LDA run on NbWS2Se2 (Cm) finished: near-Fermi-level density of states (DOS, window half-width ≈ 0.2 eV) = 0.500 states/eV per atom
PBE run on ordered Sn0.5Ge0.5 (10-10) surface (P63/mmc), 10.7 Å film finished: E_vac − E_F = 4.4 eV
PBE run on ilmenite-type MnNiO3 (0001) surface (R-3), 18.2 Å film (remark: not the ground state; doubtful) finished: maximum local spin moment = 2.555 Bohr magnetons
PBE0@PBE run on elpasolite Rb2KGaF6 (Fm-3m), point defect Cs_{K}, 1 in 4 finished: calculated widest DOS gap near the Fermi level E_F = 8.686 eV, calculated HOMO-LUMO gap = 8.686 eV
rev-vdW-DF2 run on 1T-TiSSe (P3m1), 2D sheet, 2 layers finished: near-Fermi-level density of states (DOS, window half-width ≈ 0.2 eV) = 0.231 states/eV per atom
PBEsol run on PtPdGeSi (010) surface (P21/m), 7.2 Å film finished: specific surface energy = 1.5 J m-2
PBE+D3(BJ) run on Fe2STe (P21/m) (remark: doubtful) finished: near-Fermi-level density of states (DOS, window half-width ≈ 0.2 eV) = 0.525 states/eV per atom, DOS spin polarization near E_F = 7.50 %, maximum local spin moment = 1.797 Bohr magnetons
PBEsol run on Bi4Sb2TeS8, 2D sheet finished: hole effective mass m_h* harmonically averaged over directions = 0.440 m₀, ΔE_mix vs. isostructural 2D Bi4Sb2Te9 and 2D Bi4Sb2S9 = 27.50 meV atom⁻¹
PBEsol run on CoFe (P2/c) finished: near-Fermi-level density of states (DOS, window half-width ≈ 0.2 eV) = 0.988 states/eV per atom, DOS spin polarization near E_F = -59.06 %, maximum local spin moment = 2.555 Bohr magnetons; vs measured: CoFe (ordered CsCl type, Pm-3m): ordered moment 3.05 μB (for Fe, approximate)
PBE run on NiAu (R-3m), neutral point defect Au_{Ni}, 32-atom cell finished: mean outward displacement of first-shell atoms from the defect site = 0.066 Å, maximum host-atom displacement = 0.084 Å
PBEsol run on EuGe2-type calcium disilicide (11-20) surface, 3.9 Å film (remark: doubtful: it includes the strain energy of another functional's geometry) finished: specific surface energy = 1.0 J m-2
PBE+D3(BJ) run on MgGeN2 (P3m1), (11-20) surface, 4.9 Å film finished: calculated bandgap energy = 0.8 eV; vs measured: MgGeN2 (Pna21): band gap 4.28 eV (film, optical transmittance)
PBEsol run on rutile vanadium dioxide (100) surface, 6.8 Å film finished: near-Fermi-level density of states (DOS, window half-width ≈ 0.2 eV) = 0.464 states/eV per atom, DOS spin polarization near E_F = 69.94 %, maximum local spin moment = 1.443 Bohr magnetons
AM05 run on GeSb2Se2Te2 (R3m), Zn substituting for Sb (site 2 of 2), 1 in 8 (remark: doubtful: it includes the strain energy of another functional's geometry) finished: substitution energy E_sub = -0.2 eV
PBE0@PBE run on HInO2 (Pmn21) finished: calculated direct gap E_g,dir = 4.210 eV; vs measured: optical gap 3.7 eV (at an unstated temperature, by diffuse reflectance, on a powder)
PBE+D3(BJ) run on trigonal Se (P3121), neutral Li interstitial, 27-atom cell, from the pure elements (remark: doubtful: it includes the strain energy of another functional's geometry) finished: E_f = -0.8 eV